[r2SCAN with HSE06 band edges] BaP10 (Cmc21), Ba vacancy, in the growth that favours it most (remark: further charges may be stable): formation energy at the VBM for charge state 0 = 3.13 eV, formation energy at the VBM for charge state -1 = 3.30 eV, formation energy at the VBM for charge state -2 = 3.67 eV
[DFT (r2SCAN)] type-I clathrate Si (100), terminated by half a plane of Si, with 2 Si beneath, from the bulk band edges: electron affinity χ = 4.2 eV [observed: Si (Fd-3m): electron affinity 3.83 eV ((100) face, angle-resolved UPS)]
[r2SCAN with HSE06 band edges] corundum-type In2S3, substitutional Cl on the S site (remark: further charges may be stable): (0/1+) level relative to the valence band maximum = 1.39 eV, donor ionization energy (0/1+) = 0.00 eV
[r2SCAN with HSE06 band edges] CaGe(BO3)2 (R-3), Al on Ge's site (remark: further charges may be stable): ZPL energy for electron capture by the 0 charge state = 4.99 eV, Franck–Condon relaxation energy on electron trapping by the 0 charge state = 1.33 eV, mean phonon energy of the q → q − 1 electron-capture transition with q = 0 = 96 meV, lower limit on the Huang–Rhys factor for electron capture by a center of charge 0 = 13.9, classical barrier for nonradiative electron capture in the 0 charge state = 2.50 eV, emission peak energy for radiative electron capture in charge state 0 = 3.65 eV